{"compound": "Ca2Pb4Se3S3", "space_group": "Pmmm", "method": "r²SCAN-L", "onset of the high-absorption region (α ≥ 10/μm) [eV]": 2.222, "optical reflectivity at a wavelength of 589 nm [%]": 36.55, "refractive index at 589 nm": 4.032, "optical constant k at λ = 589 nm": 0.316, "refractive index at 193 nm": 1.092, "optical constant k at λ = 193 nm": 1.993}
{"compound": "Sc2VAsO8", "space_group": "I-4m2", "method": "M11-L", "onset of the high-absorption region (α ≥ 10/μm) [eV]": 4.162, "optical reflectivity at a wavelength of 589 nm [%]": 13.70, "refractive index at 589 nm": 2.176, "optical constant k at λ = 589 nm": 0.000, "refractive index at 193 nm": 2.592, "optical constant k at λ = 193 nm": 1.155}
{"compound": "Ge3Si3N8", "space_group": "P-6", "system": "Pb substituting for Ge, 1 in 6", "method": "TASK", "onset of the high-absorption region (α ≥ 10/μm) [eV]": 4.143, "optical reflectivity at a wavelength of 589 nm [%]": 12.17, "refractive index at 589 nm": 2.072, "optical constant k at λ = 589 nm": 0.000, "refractive index at 193 nm": 2.377, "optical constant k at λ = 193 nm": 0.365}
{"compound": "perovskite potassium tantalum oxide", "system": "arsenic-for-tantalum substitution (As_Ta), x_As = 12.5%", "method": "TASK", "onset of the high-absorption region (α ≥ 10/μm) [eV]": 4.089, "optical reflectivity at a wavelength of 589 nm [%]": 13.11, "refractive index at 589 nm": 2.135, "optical constant k at λ = 589 nm": 0.000, "refractive index at 193 nm": 2.221, "optical constant k at λ = 193 nm": 1.310}
{"compound": "BiSbOS2", "space_group": "Cmc21", "method": "TASK", "onset of the high-absorption region (α ≥ 10/μm) [eV]": 2.815, "optical reflectivity at a wavelength of 589 nm [%]": 27.84, "refractive index at 589 nm": 3.229, "optical constant k at λ = 589 nm": 0.118, "refractive index at 193 nm": 1.544, "optical constant k at λ = 193 nm": 2.238}
{"compound": "BaTiAsPO8", "space_group": "P3", "method": "HSE06 hybrid DFT", "onset of the high-absorption region (α ≥ 10/μm) [eV]": 4.792, "optical reflectivity at a wavelength of 589 nm [%]": 9.034, "refractive index at 589 nm": 1.859, "optical constant k at λ = 589 nm": 0.000, "refractive index at 193 nm": 1.814, "optical constant k at λ = 193 nm": 0.335}
{"compound": "ordered Hf0.5Zr0.5S2", "space_group": "C2/c", "method": "r²SCAN+D3(BJ)", "onset of the high-absorption region (α ≥ 10/μm) [eV]": 2.159, "optical reflectivity at a wavelength of 589 nm [%]": 36.23, "refractive index at 589 nm": 3.999, "optical constant k at λ = 589 nm": 0.307, "refractive index at 193 nm": 2.427, "optical constant k at λ = 193 nm": 1.952}
{"compound": "ordered LiGaSe1.5S0.5", "space_group": "C2", "method": "HSE06 hybrid DFT", "onset of the high-absorption region (α ≥ 10/μm) [eV]": 4.102, "optical reflectivity at a wavelength of 589 nm [%]": 16.11, "refractive index at 589 nm": 2.341, "optical constant k at λ = 589 nm": 0.000, "refractive index at 193 nm": 2.562, "optical constant k at λ = 193 nm": 1.594}
{"compound": "IrAsSe", "space_group": "P213", "method": "MS2", "onset of the high-absorption region (α ≥ 10/μm) [eV]": 2.173, "optical reflectivity at a wavelength of 589 nm [%]": 46.04, "refractive index at 589 nm": 5.196, "optical constant k at λ = 589 nm": 0.357, "refractive index at 193 nm": 1.858, "optical constant k at λ = 193 nm": 2.464}
{"compound": "corundum-type indium sesquioxide", "space_group": "R-3c", "lab value": "In2O3 (Ia-3): refractive index 2.05 (298 K, at photon energy near the band gap)", "method": "r2SCAN meta-GGA", "onset of the high-absorption region (α ≥ 10/μm) [eV]": 3.334, "optical reflectivity at a wavelength of 589 nm [%]": 14.61, "refractive index at 589 nm": 2.236, "optical constant k at λ = 589 nm": 0.055, "refractive index at 193 nm": 2.257, "optical constant k at λ = 193 nm": 0.805}
{"compound": "beta-magnesium molybdate", "lab value": "refractive index 1.83 (powder, at 589 nm, middle principal value, grain immersion in white light)", "method": "r2SCAN meta-GGA", "onset of the high-absorption region (α ≥ 10/μm) [eV]": 4.394, "optical reflectivity at a wavelength of 589 nm [%]": 12.48, "refractive index at 589 nm": 2.093, "optical constant k at λ = 589 nm": 0.000, "refractive index at 193 nm": 2.021}
{"compound": "SnSe", "space_group": "P21/m", "lab value": "SnSe (orthorhombic distorted rock salt, Pnma): refractive index 3.9 (300 K)", "method": "mBEEF", "onset of the high-absorption region (α ≥ 10/μm) [eV]": 1.074, "optical reflectivity at a wavelength of 589 nm [%]": 57.15, "refractive index at 589 nm": 4.649, "optical constant k at λ = 589 nm": 3.388, "refractive index at 193 nm": 0.814, "optical constant k at λ = 193 nm": 1.929}
{"compound": "SnTeO5", "space_group": "C2/c", "method": "HSE06 hybrid DFT", "onset of the high-absorption region (α ≥ 10/μm) [eV]": 4.339, "optical reflectivity at a wavelength of 589 nm [%]": 8.505, "refractive index at 589 nm": 1.823, "optical constant k at λ = 589 nm": 0.000, "refractive index at 193 nm": 1.641, "optical constant k at λ = 193 nm": 0.512}
{"compound": "BaSrPbS4 (barium strontium lead sulfide)", "space_group": "P21/m", "method": "GW (G0W0 from HSE06)", "onset of the high-absorption region (α ≥ 10/μm) [eV]": 3.323, "optical reflectivity at a wavelength of 589 nm [%]": 16.21, "refractive index at 589 nm": 2.348, "optical constant k at λ = 589 nm": 0.000, "refractive index at 193 nm": 2.678, "optical constant k at λ = 193 nm": 1.757}
{"compound": "Ca2AgAu3Si2S8", "space_group": "P2", "method": "DFT (PBEsol)", "onset of the high-absorption region (α ≥ 10/μm) [eV]": 2.561, "optical reflectivity at a wavelength of 589 nm [%]": 27.20, "refractive index at 589 nm": 3.177, "optical constant k at λ = 589 nm": 0.095, "refractive index at 193 nm": 2.120, "optical constant k at λ = 193 nm": 1.847}
{"compound": "CaPS3", "space_group": "C2/m", "method": "MS-B86bl", "onset of the high-absorption region (α ≥ 10/μm) [eV]": 4.144, "optical reflectivity at a wavelength of 589 nm [%]": 16.28, "refractive index at 589 nm": 2.353, "optical constant k at λ = 589 nm": 0.000, "refractive index at 193 nm": 2.081, "optical constant k at λ = 193 nm": 1.494}
{"compound": "Sn2TeSeO10", "space_group": "C2", "method": "DFT (PBEsol)", "onset of the high-absorption region (α ≥ 10/μm) [eV]": 2.585, "optical reflectivity at a wavelength of 589 nm [%]": 16.02, "refractive index at 589 nm": 2.316, "optical constant k at λ = 589 nm": 0.189, "refractive index at 193 nm": 2.049, "optical constant k at λ = 193 nm": 0.604}
{"compound": "Ba2ZnAsSb", "space_group": "Cmc21", "method": "DFT (PBEsol)", "onset of the high-absorption region (α ≥ 10/μm) [eV]": 1.268, "optical reflectivity at a wavelength of 589 nm [%]": 42.64, "refractive index at 589 nm": 4.013, "optical constant k at λ = 589 nm": 1.690, "refractive index at 193 nm": 1.046, "optical constant k at λ = 193 nm": 1.869}
{"compound": "SrNi2F6 (strontium nickel fluoride)", "space_group": "C2/m", "method": "DFT (PBEsol)", "onset of the high-absorption region (α ≥ 10/μm) [eV]": 5.010, "optical reflectivity at a wavelength of 589 nm [%]": 4.121, "refractive index at 589 nm": 1.501, "optical constant k at λ = 589 nm": 0.084, "refractive index at 193 nm": 1.643, "optical constant k at λ = 193 nm": 0.282}
{"compound": "Sc2SiGeO7", "space_group": "Imma", "method": "LAK", "onset of the high-absorption region (α ≥ 10/μm) [eV]": 5.356, "optical reflectivity at a wavelength of 589 nm [%]": 11.73, "refractive index at 589 nm": 2.042, "optical constant k at λ = 589 nm": 0.000, "refractive index at 193 nm": 2.456, "optical constant k at λ = 193 nm": 0.924}
{"compound": "BaAu2SiS2Se2", "space_group": "P21212", "method": "DFT (PBEsol)", "onset of the high-absorption region (α ≥ 10/μm) [eV]": 2.379, "optical reflectivity at a wavelength of 589 nm [%]": 30.84, "refractive index at 589 nm": 3.481, "optical constant k at λ = 589 nm": 0.232, "refractive index at 193 nm": 1.939, "optical constant k at λ = 193 nm": 1.909}
{"compound": "Ir4As4Te3Se", "space_group": "R3", "method": "DFT (PBEsol)", "onset of the high-absorption region (α ≥ 10/μm) [eV]": 1.712, "optical reflectivity at a wavelength of 589 nm [%]": 51.71, "refractive index at 589 nm": 5.732, "optical constant k at λ = 589 nm": 1.468, "refractive index at 193 nm": 1.440, "optical constant k at λ = 193 nm": 2.584}
{"compound": "MgBe3Ge4P8", "space_group": "C2", "method": "r2SCAN meta-GGA", "onset of the high-absorption region (α ≥ 10/μm) [eV]": 2.667, "optical reflectivity at a wavelength of 589 nm [%]": 32.18, "refractive index at 589 nm": 3.621, "optical constant k at λ = 589 nm": 0.059, "refractive index at 193 nm": 1.730, "optical constant k at λ = 193 nm": 2.794}
{"compound": "ordered Cs0.5K1.5TeCl4I2", "space_group": "P-4m2", "method": "HSE06 hybrid DFT", "onset of the high-absorption region (α ≥ 10/μm) [eV]": 2.764, "optical reflectivity at a wavelength of 589 nm [%]": 16.65, "refractive index at 589 nm": 2.379, "optical constant k at λ = 589 nm": 0.000, "refractive index at 193 nm": 1.705, "optical constant k at λ = 193 nm": 1.025}
{"compound": "ordered Ga0.25Al0.75P", "space_group": "Pmm2", "system": "biaxially strained by -0.75% in the (100) plane ({110} in cubic notation)", "method": "PBEsol+D3(BJ)", "onset of the high-absorption region (α ≥ 10/μm) [eV]": 3.100, "optical reflectivity at a wavelength of 589 nm [%]": 30.09, "refractive index at 589 nm": 3.430, "optical constant k at λ = 589 nm": 0.009, "refractive index at 193 nm": 0.921, "optical constant k at λ = 193 nm": 2.668}
{"compound": "V2Se3SH2", "space_group": "Pm", "method": "rev-vdW-DF2", "onset of the high-absorption region (α ≥ 10/μm) [eV]": 1.690, "optical reflectivity at a wavelength of 589 nm [%]": 51.33, "refractive index at 589 nm": 5.385, "optical constant k at λ = 589 nm": 1.867, "refractive index at 193 nm": 0.998, "optical constant k at λ = 193 nm": 1.604}
{"compound": "Cu2TiF6", "space_group": "P-31m", "method": "r2SCAN meta-GGA", "onset of the high-absorption region (α ≥ 10/μm) [eV]": 0.939, "optical reflectivity at a wavelength of 589 nm [%]": 8.708, "refractive index at 589 nm": 0.723, "optical constant k at λ = 589 nm": 0.446, "refractive index at 193 nm": 2.025, "optical constant k at λ = 193 nm": 0.595}
{"compound": "Be8SeO7", "space_group": "P3m1", "method": "r2SCAN meta-GGA", "onset of the high-absorption region (α ≥ 10/μm) [eV]": 6.649, "optical reflectivity at a wavelength of 589 nm [%]": 9.427, "refractive index at 589 nm": 1.886, "optical constant k at λ = 589 nm": 0.000, "refractive index at 193 nm": 2.380, "optical constant k at λ = 193 nm": 0.056}
{"compound": "WTeO6", "space_group": "R-3", "method": "r2SCAN meta-GGA", "onset of the high-absorption region (α ≥ 10/μm) [eV]": 3.244, "optical reflectivity at a wavelength of 589 nm [%]": 18.97, "refractive index at 589 nm": 2.543, "optical constant k at λ = 589 nm": 0.000, "refractive index at 193 nm": 1.283, "optical constant k at λ = 193 nm": 1.259}
{"compound": "SnGeC5Si", "space_group": "I-4", "method": "r2SCAN meta-GGA", "onset of the high-absorption region (α ≥ 10/μm) [eV]": 3.515, "optical reflectivity at a wavelength of 589 nm [%]": 26.08, "refractive index at 589 nm": 3.085, "optical constant k at λ = 589 nm": 0.076, "refractive index at 193 nm": 3.369, "optical constant k at λ = 193 nm": 2.027}
{"compound": "ordered In0.2Ga0.8Sb", "space_group": "Imm2", "method": "r²SCAN+D4", "onset of the high-absorption region (α ≥ 10/μm) [eV]": 1.547, "optical reflectivity at a wavelength of 589 nm [%]": 42.85, "refractive index at 193 nm": 0.809, "optical constant k at λ = 193 nm": 2.295}
{"compound": "NaTeAsO5", "space_group": "P-1", "method": "DFT (PBEsol)", "onset of the high-absorption region (α ≥ 10/μm) [eV]": 3.473, "optical reflectivity at a wavelength of 589 nm [%]": 13.45, "refractive index at 589 nm": 2.158, "optical constant k at λ = 589 nm": 0.000, "refractive index at 193 nm": 1.724, "optical constant k at λ = 193 nm": 0.980}